Ga5P4Sb (I-4m2)
functional: SevenNet-0 (machine-learned potential)
remark: without LO-TO splitting
highest optical phonon frequency at Γ: 322 cm^-1

monoclinic AlNbO4
functional: PBEsol
crystal density: 4.330 g cm⁻³
mean NN distance: 1.861 Å
lattice constant a: 12.15 Å
b: 3.767 Å
lattice parameter c: 6.471 Å
angle between the a and c axes of the conventional cell: 107.8 deg
experiment: a = 12.156, b = 3.735, c = 6.489 Å (X-ray powder diffraction, on the paper's own axes)